Computed values

Within r2SCAN, Y₃FeNi₈ (space group No. 166) is found to have a total magnetic moment per atom of 0.36 μ_B/atom.

Within r2SCAN, K₂MnS₂ (space group No. 72) is found to have a cell volume per atom of 26.7 Å³/atom. When it is measured, the volume is 27.06 Å³/atom (diffraction).

Within r2SCAN+U+rVV10, Sr₄ZnCrO₄(CO₃)₂ (space group No. 5) is found to have a total magnetic moment per atom of 0.00 μ_B/atom.

Within r2SCAN+U, Cs3CoFeO5 (space group Ama2) is found to have a site magnetic moment (max.) of 3.50 Bohr magnetons, a magnetisation μ0M of 0.00 T and a lowest energy among non-FM spin configurations, referenced to FM of -378 meV per magnetic atom.

TiCrMn (space group No. 91) was studied in PBE, where its formation energy equals -0.19 eV atom⁻¹.

Within HSE06, Li₂Y₂CdTe₅ (space group No. 156) is found to have a cell volume per atom of 30.0 Å³/atom.

Within HSE06, beta-AuSe (space group No. 12) is found to have a computed minimum vertical gap between the valence and conduction bands of 1.33 eV.

RbB₆H (space group No. 221) was studied in r2SCAN, where its modulus of rigidity (G) equals 112.8 GPa and its Young modulus equals 261 GPa.

BaMgHg₂O₄ (space group No. 140) was studied in r2SCAN+rVV10, where its formation energy equals -1.70 eV atom⁻¹.

Within r2SCAN+U, Sr₂LaFe₃O₉ (space group No. 165) is found to have a total magnetic moment per atom of 0.00 μ_B/atom.

Rb₃BiS₃ (space group No. 198) was studied in HSEsol, where its computed minimum vertical gap between the valence and conduction bands equals 3.42 eV, its bandgap calculated with spin–orbit coupling (SOC) equals 3.13 eV, its density equals 3.99 g/cc and its ΔE vs. competing phases equals -74 meV atom⁻¹.

Within r2SCAN, BaPtH₄ (space group No. 15) is found to have a total magnetic moment per atom of 0.00 μ_B/atom.

GdMg3Ag4 (space group Im-3m) was studied in r2SCAN, where its density equals 6.79 g/cc, its ΔE vs. competing phases equals 124 meV atom⁻¹, its atomization energy per atom equals 2.69 eV atom⁻¹ and its Fermi-level density of states equals 0.51 per eV per atom.

RbAu₄InS₄ (space group No. 22) was studied in r2SCAN+rVV10, where its formation energy equals -0.34 eV atom⁻¹.

Within r2SCAN, Mn₂SnSb (space group No. 59) is found to have a formation energy of -0.13 eV atom⁻¹.

Within r2SCAN+rVV10, Ca₃Pd₄B₄C₃ (space group No. 139) is found to have a density of 5.48 g/cc, a ΔE vs. competing phases of 223 meV atom⁻¹, an atomization energy per atom of 5.52 eV atom⁻¹ and a Fermi-level density of states of 0.27 per eV per atom.

Within r2SCAN, CeScN₂ (space group No. 166) is found to have a cell volume per atom of 13.7 Å³/atom.

NiTiO₃ (space group No. 1) was studied in r2SCAN+U, where its density equals 4.99 g/cc. Measurements on NiTiO3 (R-3) find a density of 5.08 g/cm³.

Within r2SCAN, cubic Li₃Bi is found to have a cell volume per atom of 18.8 Å³/atom.

Within r2SCAN, NaCu₅S₃ (space group No. 182) is found to have a density of 5.01 g/cc, a ΔE vs. competing phases of -15 meV atom⁻¹, an atomization energy per atom of 3.71 eV atom⁻¹ and a Fermi-level density of states of 0.06 per eV per atom.

Within r2SCAN, Cs₂OsO₄ (space group No. 38) is found to have a density of 6.12 g/cc, a ΔE vs. competing phases of -16 meV atom⁻¹ and an atomization energy per atom of 4.52 eV atom⁻¹.

Within B3LYP, Cd₂VO₃(PO₄) (space group No. 8) is found to have a computed minimum vertical gap between the valence and conduction bands of 4.93 eV and a density of 4.61 g/cc.

Within PBE, Cs₂SrMgBi₂ (space group No. 49) is found to have a formation energy of -0.59 eV atom⁻¹.

Within r2SCAN, CuFeF₆ (space group No. 149) is found to have a density of 4.38 g/cc, a ΔE vs. competing phases of 22 meV atom⁻¹ and an atomization energy per atom of 3.87 eV atom⁻¹.

Sm₂ReOs₃ (space group No. 194) was studied in PBE, where its modulus of rigidity (G) equals 35 GPa and its Young modulus equals 100 GPa.

Within r2SCAN, beta-Li₃PO₄ (space group No. 31) is found to have a computed bandgap energy of 6.83 eV. Experimentally, Li3PO4 (Pnma) has an optical gap of 8.16 eV (single crystal, 293 K, optical absorption edge at K = 100 cm-1).

Within PBE, orthorhombic MnCoGe is found to have a site magnetic moment (max.) of 3.12 Bohr magnetons, a magnetisation μ0M of 1.12 T, an absolute DOS spin polarization at EF of 37 % and a lowest energy among non-FM spin configurations, referenced to FM of 47 meV per magnetic atom. Measurements on MnCoGe (Pnma) find an ordered moment of 3.54 μB (for Mn, 1.2 K, neutron powder diffraction) and a saturation moment per atom of 1.287 μB (orthorhombic TiNiSi-type, literature measurement).

LiCoRuO₄ (space group No. 74) was studied in the learned potential PET-OMATPES, at its own relaxed structure and not DFT's, where its volume V after geometry optimisation with a machine-learned force field equals 9.96 Å³/atom, its MLIP formation energy (MLIP-relaxed structures) equals -1.427 eV atom⁻¹ and its formation energy with respect to competing phases, with relaxations and energies from the same ML interatomic potential equals 67 meV atom⁻¹.

Within PBEsol, TlFe2S2 (space group I4/mmm) is found to have a cell volume per atom of 16.8 Å³/atom.

Within r2SCAN, LuAlCO (space group No. 186) is found to have a cell volume per atom of 12.7 Å³/atom.

KLaGeS₄ (space group No. 4) was studied in HSE06, where its computed bandgap energy equals 3.44 eV. In the lab, it shows a band gap of 3.4 eV (monoclinic).

TlLaO₂ (space group No. 164) was studied in HSE06, where its computed bandgap energy equals 2.79 eV.